Calculated properties

Compound & Symmetry & Case & Method & Remark & Result & lab value \\
\hline
NaLi$_2$As & Fm$\bar{3}$m & - & DFT (LDA) & without LO-TO splitting & top optical phonon 341 cm⁻¹ & - \\
ordered Ga$_{0.5}$In$_{0.5}$N & P3m1 & - & DFT-PBEsol & - & density 6.608 g/cm³; mean distance to the nearest neighbour 1.993 Å; lattice constant a 3.351 Å; lattice constant c 5.493 Å; mean distance from the In site to its 4 nearest neighbours 2.115 Å & - \\
Sr$_2$NH & R$\bar{3}$m & - & DFT-PBEsol & - & calculated smallest direct gap 1.782 eV & - \\
cubic CdSe & F$\bar{4}$3m & +1.6% (111) biaxial strain & PET-MAD-S 1.6+D3(BJ) (machine-learned potential) & - & volume 28.9 Å³ per atom & unstrained CdSe (P63mc): volume 28.05 Å³/atom (diffraction) \\